Calculated properties

DFT (r2SCAN) gives monoclinic Ti4CN (P2_1/c) a shear modulus of 128 GPa and a Young's modulus of 318 GPa.
DFT (r2SCAN) predicts that clinoenstatite (MgSiO3) has a volume of 10 Å³ per atom. Experimentally, it has a volume of 10.46 Å³/atom (diffraction).